Simulation summary

Within GGA-PBEsol, orthorhombic Mg₁₄SnSb in Amm2, no. 38 (-0.8% biaxial strain in the (001) plane) is found to have a volume of 23 Å³/atom.
Within SevenNet-0 (machine-learned potential), orthorhombic Sc₅InN₆ in Cmmm, no. 65 is found to have a volume of 12 Å³/atom.
orthorhombic MoW₂S₉ in Cmmm, no. 65 (at 3 GPa) was studied in r2SCAN meta-GGA, where its volume equals 27 Å³/atom.
double perovskite MgPb₂TeO₆ in Fm3̄m, no. 225 (+1.5% biaxial strain in the (001) plane) was studied in r2SCAN meta-GGA, where its volume equals 13 Å³/atom. In experiments on unstrained MgPb2TeO6 (Fm-3m), the volume is 12.79 Å³/atom (diffraction).
Within PET-OMat-S (machine-learned potential), hexagonal Ta₅N₆ in P6₃/mcm, no. 193 (+1.6% uniaxial strain along [11-20]) is found to have a volume of 11 Å³/atom. As measured, unstrained Ta5N6 (P63/mcm) has a volume of 10.92 Å³/atom (diffraction).
rhombohedral TaSi₇C₈ in R3m, no. 160 (+2.4% uniaxial strain along [0001]) was studied in GGA-PBE, where its volume equals 11 Å³/atom.
tetragonal Ru₂Ge₃ was studied in DFT-LDA, where its volume equals 15 Å³/atom. Measurements on it find a volume of 14.76 Å³/atom (diffraction).
Within GGA-PBE, orthorhombic indium monotelluride in Immm, no. 71 is found to have a volume of 31 Å³/atom. When InTe (Fm-3m) is measured, the volume is 29.22 Å³/atom (diffraction).
orthorhombic MoCo₂B₄ in Immm, no. 71 (-2% uniaxial strain along [001]) was studied in DFT-LDA, where its volume equals 8 Å³/atom. Experiment gives unstrained MoCo2B4 (Immm) a volume of 8.34 Å³/atom (diffraction).
Within GGA-PBE, trigonal Ti₃Ta₃Al₂C₄ in P3̄m1, no. 164 (-1.2% biaxial strain in the (0001) plane) is found to have a volume of 13 Å³/atom.
HfZr in P-6m2 was studied in PET-OMat-S (machine-learned potential), where its volume equals 23 Å³/atom.
Within GGA-PBE, tetragonal W₂Nb in I4/mmm, no. 139 is found to have a volume of 17 Å³/atom.
Within GGA-PBE, tetragonal yttrium tantalate in P4̄m2, no. 115 is found to have a volume of 12 Å³/atom. Experiment gives YTaO4 (P2/c) a volume of 12.21 Å³/atom (diffraction).
Within MACE-MPA-0 (machine-learned potential), orthorhombic Nb₇MoN₈ in Pmm2, no. 25 is found to have a volume of 11 Å³/atom.
cubic zirconium silicate in F4̄3m, no. 216 (-1% biaxial strain in the (110) plane) was studied in GGA-PBEsol, where its volume equals 23 Å³/atom. In experiments on unstrained ZrSiO4 (I41/amd), the volume is 10.97 Å³/atom (diffraction).
K2ClBr in P4/mmm was studied in PBE+D3, where its volume equals 35 Å³/atom.
cubic mercurous chloride in Pm3̄m, no. 221 was studied in rev-vdW-DF2, where its volume equals 23 Å³/atom. Measurements on HgCl (I4/mmm) find a volume of 27.35 Å³/atom (diffraction).
cubic ordered Si₀.₃₇₅Ge₀.₆₂₅ in P4̄3m, no. 215 was studied in GFN1-xTB (tight binding), where its volume equals 23 Å³/atom.
Within SevenNet-l3i5 (machine-learned potential), orthorhombic Pb₃SnTi₂O₉ in Pmm2, no. 25 is found to have a volume of 15 Å³/atom.
Within GGA-PBE, monoclinic RuNi₃Ge₂Si₂ in Pm, no. 6 (-1% biaxial strain in the (001) plane) is found to have a volume of 13 Å³/atom.
Within GGA-PBE, hexagonal ordered ZnS₀.₅Se₀.₅ in P6₃mc, no. 186 (+3% biaxial strain in the (0001) plane) is found to have a volume of 23 Å³/atom.
Within PET-OMat-S (machine-learned potential), MoSi2-type Au₂Al in I4/mmm, no. 139 is found to have a volume of 17 Å³/atom.
Within GGA-PBEsol, orthorhombic lutetium chromite in Pnma, no. 62 (remark: not the ground state) is found to have a volume of 10 Å³/atom.
Within SevenNet-l3i5 (machine-learned potential), rhombohedral V₂CSi in R3̄m, no. 166 is found to have a volume of 12 Å³/atom.